Within MS2, BiTeCl (space group P63mc) is found to have a volume of 34.4 Å³/atom. Within r²SCAN0, In2Li2S6Si (space group Cc) is found to have a theoretical least direct gap of 4.30 eV. When it is measured, the band gap is 3.61 eV (powder). NaO6Si2V (space group C2/c) was studied in r²SCAN+D3, where its volume equals 10.5 Å³/atom. In the lab, NaO6Si2V (C2/c) shows a volume of 10.70 Å³/atom (diffraction). Within optB88-vdW, PbAlO(BO3) (space group Pnma) is found to have a lattice constant a of 6.848 Å, a lattice constant b of 5.788 Å and a lattice constant c of 8.237 Å. In the lab, it shows a = 6.921, b = 5.713, c = 8.021 Å (295 K, powder neutron diffraction, on the paper's own axes).